DFT results

boron nitride [Fmm2], two-dimensional crystal, 5L by LDA => calculated direct gap E$_{g}$,dir 3.905 eV; vs experiment: BN (hexagonal (h-BN), P63/mmc): smallest direct gap = 6.45 eV (film, doped, 300 K, photocurrent excitation spectroscopy)
potassium tetrachloridoferrate(III) [P2$_{1}$/c] by HSE06 => calculated max. energy gap near E$_{F}$ 3.530 eV, calculated energy gap between occupied and unoccupied states 3.530 eV, largest atomic spin magnetic moment 3.906 Bohr magnetons
BaHfO$_{2}$S [P4mm] by r2SCAN => calculated max. energy gap near E$_{F}$ 3.247 eV, calculated energy gap between occupied and unoccupied states 3.247 eV
YCoGa5 [P4/mmm], Ni substituting for Co, 1 in 4 by BLYP => mean density of states in a window of roughly ±0.4 eV centred on E$_{F}$ 0.375 states/eV per atom